Simulation summary

When zinc-blende ZnPo is calculated with r2SCAN+SOC, the mean atomic volume is 32.1 A^3/atom. When ZnPo (F-43m) is measured, the volume is 31.39 Å³/atom (diffraction).

When Tl2PuCl6 (P-3m1) is calculated with r²SCAN (remark: doubtful), the electron effective mass m* is 8.63 m_e.